DFT results

[r2SCAN+D4] orthorhombic CrCs2O4 in Pnma: heat of formation = -2.19 eV per atom; vs experimental value: formation enthalpy -1429 kJ/mol, or -2.116 eV/atom (orthorhombic)
[r2SCAN0] stibnite Sb2S3: heat of formation = -0.28 eV per atom; vs experimental value: formation enthalpy -36 kcal/mol, or -0.312 eV/atom (298 K)
[r2SCAN+D3] C15 Al2Sc: a = 7.514 angstrom; vs experimental value: a = 7.579 Å (MgCu2 type)
[optB86b-vdW] hexagonal TaPbSe2 in P-6m2: a = 3.452 angstrom, lattice parameter c = 9.421 angstrom; vs experimental value: a = 3.44, c = 9.35 Å (diffraction)